SmRu2SiP in I4mm was studied in DFT-PBE, where its shear modulus equals 98 GPa and its Young's modulus (Y) equals 243 GPa.
FeVMoO7 in P-1 was studied in DFT-r2SCAN, where its cell volume per atom equals 14.3 Å³/atom. When it is measured, the volume is 14.30 Å³/atom (153 K, diffraction).
Within r²SCAN+D3, MgF2·4H2O in P21/c is found to have a ΔH_f of -1.59 eV atom⁻¹.
Within DFT-PBE, SmZn2 in Imma, #74 (remark: 4f moments left out) is found to have a net spin moment of 0.00 μB per atom.